Calculated properties

Crystal, Symmetry, Method, Static dielectric constant, expt.
GeS, "Imm2, No. 44", r²SCAN and r²SCAN+rVV10, 12, GeS (Pnma): static permittivity = 25.1 (along c)